Ba2BiVN4 [P4mm], at 16 GPa | PET-OMat-S (machine-learned potential) | volume: 16.1 Å^3/atom
AlGa<sub>4</sub>NP<sub>4</sub> [R3m, No. 160], biaxially strained by -4.5% in the (0001) plane | r²SCAN | volume: 17.0 Å^3/atom
SiO<sub>2</sub> [Ia-3d, No. 230], biaxially strained by +1.5% in the (111) plane | r²SCAN | volume: 17.4 Å^3/atom; vs measured: unstrained SiO2 (P3221): volume = 12.55 Å³/atom (diffraction)
AuSb [P21/m] | PBEsol | volume: 21.9 Å^3/atom
CrMo<sub>2</sub>O<sub>8</sub> [P-3m1, No. 164] | r2SCAN+rVV10 | volume: 14.1 Å^3/atom
La<sub>3</sub>Te<sub>2</sub>S<sub>2</sub> [C2/m, No. 12] | r²SCAN | volume: 33.4 Å^3/atom
Cu<sub>2</sub>CdO<sub>4</sub> [I4<sub>1</sub>/a, No. 88] | vdW-DF-cx | volume: 10.8 Å^3/atom
In<sub>2</sub>Al<sub>5</sub>P<sub>5</sub>Sb<sub>2</sub> [R3m, No. 160], under uniaxial strain of +1.5% in the [11-20] direction | r²SCAN | volume: 24.6 Å^3/atom
Ba2IrO4 [I4/mmm], -1% biaxial strain in the (001) plane | r2SCAN+SOC | volume: 15.2 Å^3/atom
C<sub>4</sub>Br<sub>2</sub>F<sub>6</sub>Te [C2/c, No. 15], under 1.5 GPa | HSE06+D3 | volume: 16.8 Å^3/atom
C<sub>6</sub>H<sub>10</sub>N<sub>4</sub>O [P-1, No. 2], under 1 GPa | HSE06+D3 | volume: 8.8 Å^3/atom; vs measured: C6H10N4O (P-1) at ambient pressure: volume = 10.34 Å³/atom (123 K, diffraction)
C<sub>6</sub>H<sub>8</sub>P<sub>2</sub>O<sub>4</sub>S [P2<sub>1</sub>/m, No. 11] | HSE06+D3 | volume: 13.1 Å^3/atom
PtCo<sub>8</sub> [I4/mmm, No. 139] | PET-OMat-S (machine-learned potential) | volume: 11.5 Å^3/atom
BaSr<sub>3</sub>Pt<sub>4</sub>Te<sub>4</sub> [C2/m, No. 12], under uniaxial strain of +1% in the [010] direction | HISS | volume: 26.9 Å^3/atom
Sr2SnI6 [R-3m], at 3 GPa | HSE06+D3 | volume: 38.4 Å^3/atom
MgPd4Zn4 [I4/mmm] | PBEsol | volume: 14.2 Å^3/atom
LaAuZn [Pnma] | PBEsol | volume: 21.9 Å^3/atom
InGaAl4Sb4P2 [Cm] | PBEsol | volume: 26.8 Å^3/atom
RbNCO [R3m, No. 160] | optB88-vdW | volume: 22.8 Å^3/atom
Ta2O5 [Cmmm] | r²SCAN | volume: 13.8 Å^3/atom; vs measured: Ta2O5 (Pmmm): volume = 12.73 Å³/atom (diffraction)
Mo<sub>3</sub>Rh<sub>2</sub>Cu<sub>3</sub> [R32, No. 155] | PBEsol | volume: 13.7 Å^3/atom
MgLi<sub>2</sub>SiS<sub>4</sub> [I-42m, No. 121] | r²SCAN | volume: 20.1 Å^3/atom
Mg<sub>2</sub>CdGeS<sub>4</sub> [Cm, No. 8], biaxially strained by +2% in the (001) plane | r2SCAN+rVV10 | volume: 19.4 Å^3/atom
MnRuZnGa [F-43m, No. 216], ↑↑ spin arrangement | WC | volume: 13.3 Å^3/atom